First-principles data

Task: estimate the r²SCAN+rVV10 result for Ni3Sn(100) (I4/mmm) (thickness t = 5.6 Å).
Answer: calculated band gap 0.0 eV
Measurements on bulk Ni3Sn (P63/mmc) find a band gap of 0 eV (a metal, no gap).

Task: estimate the r²SCAN+SOC result for AuCuSn2 (R-3) (remark: doubtful: it includes the strain energy of another functional's geometry).
Answer: formation energy -0.1 eV per atom

Task: estimate the PBEsol result for BaAg3In(100) (I4mm) (thickness t = 7.5 Å).
Answer: density of states within about 0.2 eV of the Fermi level 0.597 states/eV per atom

Task: estimate the SevenNet-l3i5 (machine-learned potential) result for Rh2Co3 (R-3m) (remark: without LO-TO splitting).
Answer: highest zone-center phonon 340 cm⁻¹

Task: estimate the PBEsol result for As substituting for Ge (next to 3 In) in Ba3In2Ge4 (C2/m) (1 in 12).
Answer: density of states within about 0.4 eV of the Fermi level 0.301 states/eV per atom

Q: What does r2SCAN give for YRhZn (P-62m)?
A: The volume is 19 Å³ per atom.

Task: estimate the HSE06 result for a bismuth atom occupying a zinc lattice site (Bi(Zn)) (site 1 of 2) in MgCdZn2Se4 (P3m1) (substitution level 1/8).
Answer: calculated widest gap near the Fermi level 0.794 eV, calculated gap between filled and empty levels 0.199 eV, net spin moment of the cell 1 μB and largest spin moment on one atom 0.330 μB

Task: estimate the PBEsol result for NiPdAuZn3 (I4/mmm).
Answer: transverse speed of sound in a polycrystal 2.162 km/s and elastic Debye temperature 303.9 K

Q: What does r²SCAN+D3(BJ) give for Cd4AlZn7S12 (Cm) (closely spaced dopants) (remark: doubtful: the reference from which the result counts may be unsound)?
A: The interaction energy of the pair (negative for attraction) is 0.179 eV.

Q: What does HSE06 give for a 2D slab of Bi2Sb2Se3Te3?
A: The electron affinity is 4.9 eV.

Task: estimate the r²SCAN+D3(BJ) result for a phosphorus atom occupying a sulfur lattice site (P(S)) (site 2 of 4) in Bi5SbS4Te5 (P3m1) (25% P substitution).
Answer: calculated widest gap near the Fermi level 0.480 eV and calculated gap between filled and empty levels 0.000 eV

Q: What does HSE06 give for IrRh2Ni2Al5(11-20) (R3m) (thickness t = 4.2 Å)?
A: The density of states within about 0.2 eV of the Fermi level is 0.381 states/eV per atom.